| Crystal | Space group | System | experiment | Theory | Result |
|---|---|---|---|---|---|
| La2CrO6 | P-1 | - | La2CrO6 (C2/c): volume = 14.26 Å³/atom (diffraction) | r2SCAN | volume 14.4 Å³/atom |
| Y3BiO6 | P-1, #2 | - | - | r2SCAN+rVV10 | density 6.22 g/cm³; energy above competing phases 37 meV/atom; cohesive energy 6.52 eV/atom |
| Co2Ni4N | Cmmm, #65 | - | - | r2SCAN | density 8.40 g/cm³; energy above competing phases 111 meV/atom; cohesive energy 4.60 eV/atom; states at Fermi level 0.78 per eV per atom |
| RbTlI2Br2 | Ama2 | - | - | derived from DFT (r2SCAN) | band gap of the r2SCAN run from which G0W0 starts 2.34 eV |
| Al4SiO8 | P21/c, #14 | - | Al4SiO8 (mullite, Pbam): band gap = 7.7 eV (single crystal, 2:1-mullite), density = 3.096 g/cm³ (single crystal, 298 K) | HSE06 | calculated least direct gap 7.52 eV; density 4.08 g/cm³; energy above competing phases 102 meV/atom |
| Bi2Sn3Se3 | Pm-3m, #221 | (1 0 0) slab | - | r2SCAN+rVV10 | surface energy 0.32 J/m2 |
| Co3Ni4Pt | Pmmm, #47 | - | - | r2SCAN | density 11.09 g/cm³; energy above competing phases 12 meV/atom; cohesive energy 4.86 eV/atom; states at Fermi level 0.72 per eV per atom |
| Ag2BiSnO6 | C2, #5 | - | - | r2SCAN | bulk modulus 61 GPa |
| Si3As2S3 | C2, #5 | - | - | r2SCAN+rVV10 | density 3.16 g/cm³; energy above competing phases 47 meV/atom; cohesive energy 4.15 eV/atom |
| KSbO3 | Fd-3m | - | - | r2SCAN | density 4.79 g/cm³; cohesive energy 4.12 eV/atom |
| Nowotny–Juza LiMgAs | - | - | - | an optimally tuned hybrid (PBE-based) | tuned share of exact exchange at short range 31.6 %; spread of the Wannier function that it's tuned on 3.05 Å² |
| BaAu3GaS4 | Pnna, #52 | - | - | r2SCAN | energy of formation -0.83 eV/atom |